Computed values

## ZnCa17Ba9O27 (space group #156)
r2SCAN0 results
V/N: 16 A^3/atom

## PbCa3Se4 (space group #166)
r2SCAN+rVV10 results
V/N: 27 A^3/atom

## PdMgCe (space group #189)
r2SCAN+rVV10 results
V/N: 23 A^3/atom
measured: volume = 23.25 Å³/atom (diffraction)

## Gd2FeNi (space group P63/mmc)
DFT-r2SCAN results
V/N: 24 A^3/atom

## Pd4Au4In (space group I4/mmm)
DFT-r2SCAN results
V/N: 17 A^3/atom

## Ga4Ti5 (space group #193)
DFT-r2SCAN results
V/N: 16 A^3/atom
measured: volume = 16.21 Å³/atom (diffraction)

## YNbO8Te2 (space group #64)
DFT-r2SCAN results
V/N: 14 A^3/atom

## Rh15Y16As (space group #225)
DFT-r2SCAN results
V/N: 20 A^3/atom

## La3CaTe4 (space group #65)
DFT (LDA) results
V/N: 31 A^3/atom

## Cu6LuO8 (space group #225)
r2SCAN+U+rVV10 results
V/N: 13 A^3/atom

## Sc2Mo3O12 (space group Pbcn)
DFT-r2SCAN results
V/N: 18 A^3/atom

## W4InCuLa2O16 (space group #1)
DFT-HSE06 results
V/N: 14 A^3/atom

## BeCd3Te4 (space group #215)
DFT-HSE06 results
V/N: 32 A^3/atom

## ZrCa2O3 (space group #71)
DFT-r2SCAN results
V/N: 13 A^3/atom

## Pb3La6N2 (space group #139)
DFT-r2SCAN results
V/N: 30 A^3/atom

## Bi3TlO4Cl2 (space group #123)
HSEsol results
V/N: 19 A^3/atom

## LiTaO3 (space group Pnma)
DFT-HSE06 results
V/N: 10 A^3/atom
measured: LiTaO3 (R3c): volume = 10.57 Å³/atom (293 K, diffraction)

## Ag8Hg3Ge4WO16 (space group #1)
DFT-r2SCAN results
V/N: 15 A^3/atom

## AlCu2Sc6 (space group #71)
r2SCAN+rVV10 results
V/N: 20 A^3/atom

## NbBa2F8 (space group #62)
DFT-r2SCAN results
V/N: 15 A^3/atom

## CoYC (space group #131)
r2SCAN+rVV10 results
V/N: 15 A^3/atom

## PbCdCa (space group #189)
DFT-r2SCAN results
V/N: 28 A^3/atom

## RhAs2 (space group #14)
DFT-r2SCAN results
V/N: 17 A^3/atom

## CuMgHo (space group #189)
DFT-r2SCAN results
V/N: 21 A^3/atom

## Sc5As2Se (space group Pnma)
DFT-r2SCAN results
V/N: 20 A^3/atom

## Sr5Nb8O24 (space group Pm-3m)
DFT-r2SCAN results
V/N: 14 A^3/atom

## Ti5ZnSb2 (space group I4/mcm)
DFT-r2SCAN results
V/N: 18 A^3/atom

## PbSrCl2F2 (space group #99)
HSEsol results
V/N: 19 A^3/atom

## Hg2CdTe2S (space group Cc)
r2SCAN+rVV10 results
V/N: 31 A^3/atom

## Pa15SbN16 (space group #229)
DFT-PBEsol results
V/N: 15 A^3/atom

## SnTi3Nd4O14 (space group #166)
DFT-r2SCAN results
V/N: 13 A^3/atom

## Ni2Er7Te2 (space group #44)
r2SCAN+rVV10 results
V/N: 25 A^3/atom
measured: volume = 25.26 Å³/atom (110 K, diffraction)